DFT results

When Co7PtPd6 [P4/mmm] is calculated with r2SCAN meta-GGA, the magnetic moment is 1.17 μB per atom.
We ran r2SCAN meta-GGA on Mo2Co [Fm-3m] (remark: not the ground state; doubtful) and found that its magnetic moment is 0.48 μB per atom.
We ran LAK on Fe$_6$Ga$_6$Hf [Immm] and found that its magnetic moment is 1.08 μB per atom.
When MnS$_2$Zn [P-3m1] is calculated with r2SCAN meta-GGA (remark: not the ground state), the magnetic moment is 1.25 μB per atom.
In the lab, Ni0.5Pt0.5 (alloy, Fm-3m) shows a saturation moment per atom of 0.22 μB (average moment per atom). When NiPt [R-3m] is calculated with GGA-PBEsol, the magnetic moment is 0.50 μB per atom.
We ran DFT-LDA on LiO$_4$V$_2$ [Fd-3m] (uniaxial strain ε = -4.5% along [001]) and found that its magnetic moment is 0.31 μB per atom.
We ran GGA-PBE on MoO$_4$Se [P2/m] (7.5 GPa) and found that its magnetic moment is 0.00 μB per atom.
When a 2D sheet of Br$_2$Fe (+1% in-plane biaxial strain) is calculated with DFT-LDA, the magnetic moment is 1.33 μB per atom.
When MnS$_2$ [Pa-3] (-2.25% uniaxial deformation along [111], cell otherwise fixed) is calculated with GGA-PBEsol, the magnetic moment is 0.33 μB per atom.
Experimentally, Ba4CoO12Re2 (R-3m) has a saturation moment per atom of 0.08421 μB (powder, 1.8 K, SQUID saturation magnetization). We ran r2SCAN meta-GGA on Ba$_4$CoO$_{12}$Re$_2$ [R-3m] and found that its magnetic moment is 0.16 μB per atom.
When Co (P63/mmc) at ambient pressure is measured, the saturation moment per atom is 1.72 μB (from saturation magnetisation). We ran AM05 on alpha-Co [P6$_3$/mmc] (20 GPa) and found that its magnetic moment is 1.50 μB per atom.
We ran GGA-PBEsol on Al$_2$Co$_2$CuPt [P-4m2] and found that its magnetic moment is 0.47 μB per atom.
We ran DFT-LDA on NaNiO$_2$ [Cmcm] (magnetic moments reversed on every other (001) plane) and found that its magnetic moment is 0.00 μB per atom.
We ran GGA-PBE on FeNi$_2$Pt$_3$ [P2/m] and found that its magnetic moment is 0.89 μB per atom.
When Se$_4$Ti$_3$ [C2/m] ([001]–[010] shear strain: +4.5%) is calculated with GGA-PBEsol, the magnetic moment is 0.00 μB per atom.
We ran r2SCAN+rVV10 on AlV$_3$ [Pm-3n] (ferromagnetically ordered) and found that its magnetic moment is 0.47 μB per atom.
We ran GGA-PBEsol on Co$_4$Ni$_3$ [I4/mmm] and found that its magnetic moment is 1.19 μB per atom.
We ran GGA-PBEsol on MnPb$_2$Si$_2$Ta [C2/m] and found that its magnetic moment is 0.54 μB per atom.
When a 2D sheet of GeMnP$_2$Se$_6$ is calculated with GGA-PBEsol, the magnetic moment is 0.50 μB per atom.
We ran PBE+U on Co$_2$NbO$_8$Ta [C2/m] and found that its magnetic moment is 0.00 μB per atom.
We ran GGA-PBE on Ba$_2$IrO$_6$Sr [Fm-3m] (remark: not the ground state) and found that its magnetic moment is 0.24 μB per atom.
When MnO$_6$Ti$_2$Zr [R3] is calculated with r2SCAN meta-GGA, the magnetic moment is 0.59 μB per atom.
We ran HSEsol on Cl$_3$N$_3$Ni$_2$Sc$_2$ [P-6m2] and found that its magnetic moment is 0.35 μB per atom.
We ran GGA-PBEsol on MoFeCo3Cu3 [P-4m2] and found that its magnetic moment is 0.55 μB per atom.
When a sheet of TiPbPBr (on the lattice of ZrPbPBr) is calculated with HSE06 hybrid DFT, the magnetic moment is 0.31 μB per atom.
We ran WC on Co$_6$NiPt [P-6m2] (+2% uniaxial deformation along [11-20], cell otherwise fixed) and found that its magnetic moment is 1.38 μB per atom.
We ran r2SCAN meta-GGA on Al$_2$GeNi$_9$ [P4/mmm] and found that its magnetic moment is 0.18 μB per atom.
When cubic GaMo$_4$Se$_8$ is calculated with GGA-PBE, the magnetic moment is 0.07 μB per atom.
We ran TPSS on AlCdCoRu [P4mm] and found that its magnetic moment is 0.32 μB per atom.
We ran GGA-PBEsol on a 2D sheet of Te$_2$V (remark: doubtful) and found that its magnetic moment is 0.21 μB per atom.
When RbFeF4 [P4/mmm] (+3% biaxial strain in the (001) plane) is calculated with SCAN, the magnetic moment is 0.00 μB per atom.
When CoFe$_6$Ni$_5$ [P4/mmm] ((001) biaxial strain, ε = +2%) is calculated with GGA-PBEsol, the magnetic moment is 1.68 μB per atom.